Calculated properties

Formula  Symmetry  Case  Functional  Remark  Result  observed
zinc-blende-type ZnO alloyed with Cd at a cation fraction of 50%  -  stress-free, one quasi-random Zn24Cd24O48 cell  DFT-LDA  not checked against measurements  lattice constant a 4.730 Å  -
yttrium-doped wurtzite AlN (16.7% of cation sites)  -  (0001) film at -3% biaxial strain, one quasi-random Al40Y8N48 cell  r2SCAN meta-GGA  not checked against measurements  lattice constant a 3.131 Å; lattice constant c 5.202 Å  -
rutile-structured TiO$_2$ with 1 strontium substituted for titanium and 1 missing oxygen atom per 16 formula units  -  lowest arrangement found, stress-free, space group Cm, the ideal rutile cell's axes a ≤ b  GGA-PBEsol  not checked against measurements; the rutile cell is partly reconstructed; the rutile cell can't hold a distortion that may lower it  lattice constant a 4.641 Å; lattice constant b 4.641 Å; lattice constant c 2.959 Å; volume per formula unit 31.85 Å³; largest deviation of a cell angle from 90° 1.3 degrees  -
Pd$_5$ZnP  #123  -  RPBE  -  lattice constant a 3.9571 Å; lattice constant c 6.9321 Å  -
layered hexagonal (held flat) AlN with Gd on 8.33% of the cation sites  -  stress-free, one quasi-random Al44Gd4N48 cell  DFT-LDA  not checked against measurements  lattice constant a 3.338 Å; lattice constant c 4.221 Å  -
rutile-structured TiO$_2$ with 2 scandium substituted for titanium and 1 missing oxygen atom per 12 formula units  -  lowest arrangement found, stress-free, space group Pm, the ideal rutile cell's axes a ≤ b  DFT-LDA  not checked against measurements; the rutile cell can't hold a distortion that may lower it  lattice constant a 4.577 Å; lattice constant b 4.577 Å; lattice constant c 2.993 Å; volume per formula unit 31.33 Å³; largest deviation of a cell angle from 90° 2.2 degrees  -
η-phase (Nb$_3$Ni$_2$Si)  -  -  r2SCAN meta-GGA  -  lattice constant a 11.152 Å  -
MnP-type PdGe  -  axes b < a < c  r2SCAN meta-GGA  -  lattice constant a 5.768 Å; lattice constant b 3.562 Å; lattice constant c 6.280 Å  a = 5.782, b = 3.481, c = 6.259 Å (diffraction, on the paper's own axes)
TaPd$_2$  #71  axes a < b < c  GGA-PBEsol  -  lattice constant a 2.848 Å; lattice constant b 3.840 Å; lattice constant c 8.380 Å  a = 2.896, b = 3.79, c = 8.397 Å (diffraction, on the paper's own axes)
LaAuAl  #62  axes b < c < a  r2SCAN meta-GGA  -  lattice constant a 7.738 Å; lattice constant b 4.671 Å; lattice constant c 7.688 Å  -
wurtzite AlN with Lu on 33.3% of the cation sites  -  (0001) film at -2% biaxial strain, one quasi-random Al32Lu16N48 cell  r2SCAN meta-GGA  not checked against measurements  lattice constant a 3.249 Å; lattice constant c 5.232 Å  -
Ga/F co-doped SrTiO$_3$ perovskite (1 Ga replacing Ti and 1 F replacing O per 8 f.u.)  -  lowest arrangement found, stress-free, space group Pm, pseudocubic axes a ≤ b ≤ c  GGA-PBEsol  not checked against measurements; its symmetry isn't settled  lattice constant a 3.869 Å; lattice constant b 3.896 Å; lattice constant c 3.915 Å; volume per formula unit 59.03 Å³; mean bond angle at the anions that join octahedra 170.4 degrees  -
zinc-blende-type GaN alloyed with Sb at a cation fraction of 4.17%  -  stress-free, one quasi-random Ga46Sb2N48 cell  GGA-PBEsol  not checked against measurements  lattice constant a 4.529 Å  -
lutetium-doped wurtzite AlN (8.33% of cation sites)  -  (0001) film at 0% biaxial strain, one quasi-random Al44Lu4N48 cell  DFT-LDA  not checked against measurements  lattice constant a 3.140 Å; lattice constant c 4.974 Å  -
wz-AlN:Y (8.33 at.% of cations) with Y in unbroken [0001] columns  -  stress-free, Al44Y4N48 cell  GGA-PBEsol  not checked against measurements  lattice constant a 3.170 Å; lattice constant c 5.032 Å  -
indium-doped Al$_{0.67}$Sc$_{0.33}$N, hexagonal BN-like polymorph with planarity enforced, 16.7% cation-site doping  -  stress-free, one quasi-random Al24Sc16In8N48 cell  GGA-PBEsol  not checked against measurements  lattice constant a 3.503 Å; lattice constant c 4.410 Å  -